DFT (LDA) predicts that PtPdAgSb (F-43m) has a computed band gap of 0.00 eV.
PET-OMat-S (machine-learned potential) predicts that Zn3In (R-3m) has a volume of 18.5 Å³ per atom.
DFT-r2SCAN gives Ca2FeO3 (Immm) (lattice parameters set to Sr2FeO3 values) a largest spin moment on one atom of 3.495 μB.
Tersoff (force field) gives GaAs (P42/mnm) (remark: without LO-TO splitting) a highest zone-center phonon of 404 cm⁻¹. In experiments on GaAs (F-43m), the highest zone-centre phonon is 268.2 cm⁻¹ (far-infrared ellipsometry).
DFT-PBEsol gives In3Al2N4As (R3m) a lowest optical phonon at the zone centre (negative if imaginary) of 43.26 cm⁻¹.
Stillinger-Weber (force field) predicts that Cd3Zn3Se5Te (P3m1) has a lowest optical phonon at the zone centre (negative if imaginary) of 30.76 cm⁻¹.
DFT-HSE06 predicts that TaRuSb (F-43m) (+3.6% uniaxial strain along [001]) has a computed smallest direct gap of 2.554 eV.
HSE12s gives CaSrSi (F-43m) a computed smallest direct gap of 0.842 eV and a hole mass (harmonic mean over directions) of 0.611 m_e.